{"formula": "Gd8Fe8Br3", "sg": "P3m1", "xc": "r2SCAN+rVV10", "calculated bandgap energy [eV]": 0.00}
{"formula": "SrSnN2", "sg": "I-42d", "xc": "DD-RSH-CAM with spin-orbit coupling", "calculated bandgap energy [eV]": 2.64}
{"formula": "CsAu3Te2", "sg": "P-3m1", "xc": "HSE06 with spin-orbit coupling", "calculated bandgap energy [eV]": 2.31}
{"formula": "ErTmN2", "sg": "R-3m", "xc": "r2SCAN+rVV10", "remark": "4f levels left out", "calculated bandgap energy [eV]": 0.45}
{"formula": "CaCo4O5", "sg": "Cmc21", "xc": "r2SCAN+U", "calculated bandgap energy [eV]": 1.50}
{"formula": "Rb2NbClF6", "sg": "Fmm2", "xc": "HSE06", "calculated bandgap energy [eV]": 4.91}
{"formula": "Zn(IO3)2", "sg": "P21", "xc": "HSE06", "calculated bandgap energy [eV]": 4.62, "observed": "band gap 3.9 eV (powder, optical absorption edge)"}
{"formula": "Be2I3Cl", "sg": "C2", "xc": "HSE06", "calculated bandgap energy [eV]": 5.11}